Simulation summary

## Cu2ZnSiSe4 (copper zinc silicon selenide) (Pmn2_1)
DD-RSH-CAM with spin-orbit coupling results
calculated Eg: 2.29 eV
observed: band gap 2.2 eV (orthorhombic, wurtzite-derived)

## tetragonal thallium monofluoride (P4/nmm)
HSE06 results
mean atomic volume: 24.1 A^3/atom
observed: volume 21.91 Å³/atom (diffraction)

## AgCs2PS4 (P2_1/m)
r²SCAN+rVV10 results
mass density: 3.65 g/cc
cohesion energy: 3.49 eV atom⁻¹

## Ta4Nb2Si3 (I4/mcm)
PBE results
mean atomic volume: 16.3 A^3/atom

## Fe2Li3O5 (C2/m)
r²SCAN results
mass density: 4.07 g/cc
energy above the lowest-energy combination of other phases: 33 meV atom⁻¹
cohesion energy: 4.70 eV atom⁻¹

## PdTa3H3 (Pmma)
PBE results
magnetic moment: 0.00 μ_B/atom

## Ir2OsCoRe4 (Amm2)
r²SCAN results
bulk elastic modulus: 374 GPa

## cubic TiS2 (Fd-3m)
HSE06 results
calculated Eg: 0.18 eV
observed: TiS2 (P-3m1): band gap 0.2 eV (approximate, degenerate semiconductor)

## BiCa4Br5 (Cmmm)
HSE06 results
calculated minimum direct band gap: 2.39 eV

## MnCa2Cl6 (C2/m), element: Mn
PBEsol+U+V (U and V by linear response) results
fundamental gap from Hubbard-corrected PBEsol (PBEsol+U+V): 4.71 eV

## FeAl3O6 (Pc)
r²SCAN+U results
bulk elastic modulus: 243 GPa

## RuSr2BaO6 (P2_1)
r²SCAN results
mean atomic volume: 15.1 A^3/atom

## Sr2KSbI2 (P-3m1)
r²SCAN results
E_form: -1.62 eV atom⁻¹

## K2AgCuF6 (P21/c)
r²SCAN results
maximum altermagnetic spin splitting: 0.01 eV
average altermagnetic (AM) splitting of opposite-spin bands: 0.002 eV
energy of the lowest non-altermagnetic order relative to the lowest altermagnetic order: 0.0 meV per magnetic atom

## Sb2O3 (antimony sesquioxide) (P3)
PBE results
mean atomic volume: 31.9 A^3/atom
observed: Sb2O3 (Fd-3m): volume 17.17 Å³/atom (diffraction)

## UGa2 (P6/mmm)
r²SCAN results
E_form: -0.39 eV atom⁻¹
observed: formation enthalpy -121.2 kJ/mol (298.15 K, liquid gallium solution calorimetry)